Calculated properties

monoclinic B₇AsP₆ (C2) by HSE06 => computed band-gap energy 1.94 eV
trigonal GeSi₄H₂ (P-3m1) by r2SCAN+D4 => computed band-gap energy 1.04 eV
monoclinic RbSr₅Cr₈P₈ (Cm) by HSE06 => computed band-gap energy 0.00 eV
BeAl2Si2O8 (I41/acd) by DD-RSH-CAM => computed band-gap energy 9.86 eV
trigonal Au₂GaAlO₄ (P-3m1) by r2SCAN => computed band-gap energy 0.58 eV
trigonal ZnGe₂I₆ (P-3m1) by HSE06 => computed band-gap energy 2.27 eV
tetragonal rubidium niobate (P4mm) by HSE06 => computed band-gap energy 3.06 eV
elpasolite Cs₂NaLaF₆ (Fm-3m) by HSE06 => computed band-gap energy 8.77 eV
triclinic KNa₇Ba₄Mg₄(PO₄)₈ (P1) by r2SCAN => computed band-gap energy 5.92 eV
monoclinic Y₂Be₂SiO₇ (P2₁) by r2SCAN => computed band-gap energy 5.13 eV
layered perovskite KLaTiO₄ by HSE06 => computed band-gap energy 4.12 eV; vs experimental value: band gap = 4.09 eV (powder)
triclinic Be₈Ge₈BiP₁₅ (P1) by r2SCANh => computed band-gap energy 1.07 eV
RbErS2 (R-3m) by HSE06 (remark: 4f levels left out) => computed band-gap energy 3.26 eV
orthorhombic Ba₁₆LaCu₇NpTe₇O₄₈ (Cmmm) by r2SCAN => computed band-gap energy 0.00 eV
AlAsO4 (P-1) by DD-RSH-CAM with spin-orbit coupling => computed band-gap energy 7.95 eV
monoclinic BiZnO₂Cl (P2₁/m) by r2SCAN+rVV10 => computed band-gap energy 3.87 eV
tetragonal BaSrCa₄Ru₈Si₈ (P-42m) by r2SCAN => computed band-gap energy 0.00 eV
cubic NaErPd₆O₈ (Pm-3) by HSE06 (remark: 4f levels left out) => computed band-gap energy 0.50 eV
chalcopyrite MgSnP₂ by r2SCAN => computed band-gap energy 1.76 eV
triclinic Cu₆Cd₆Al₅GeS₁₈ (P1) by r2SCANh => computed band-gap energy 1.59 eV
tetragonal Ca₃MgAl₈ (P-4m2) by r2SCAN => computed band-gap energy 0.00 eV
cubic potassium hexafluorovanadate(V) (Ia-3) by HSE06 => computed band-gap energy 5.16 eV
monoclinic calcium zirconium sulfide (C2/m) by r2SCAN+rVV10 => computed band-gap energy 1.88 eV
spinel cadmium aluminate by r2SCAN => computed band-gap energy 3.41 eV
monoclinic Sb₂AsS₂ (C2/m) by HSE06+D3 => computed band-gap energy 0.37 eV
triclinic FeSi₁₅H₁₄ (P1) by HSE06 => computed band-gap energy 2.21 eV
monoclinic MgCd₂O₃ (C2/m) by HSEsol => computed band-gap energy 1.87 eV
YMg3(AsO4)(SO4)3 (P-4m2) by HSE06 => computed band-gap energy 6.84 eV
rhombohedral Ga₁₀Se₁₃ (R3) by HSE06 => computed band-gap energy 2.47 eV
stannite copper magnesium tin selenide by HSE06 => computed band-gap energy 0.98 eV
monoclinic SbSe₂ (C2/m) by HSE06 => computed band-gap energy 1.19 eV
rhombohedral calcium titanate (R-3) by HSE06 => computed band-gap energy 5.43 eV; vs experimental value: CaTiO3 (orthorhombic, Pnma): band gap = 3.6 eV